Calculated properties

PET-OMat-S (machine-learned potential) gives hexagonal TiCo$_6$Ge$_6$ (P6/mmm) a volume of 13 Å³/atom. Experiment gives SnSe2 (P-3m1) a volume of 25.73 Å³/atom (diffraction). CHGNet 0.3.0+D3(BJ) (machine-learned potential) predicts that 1T-SnSe$_2$ (P$\bar{3}$m1) has a volume of 25 Å³/atom.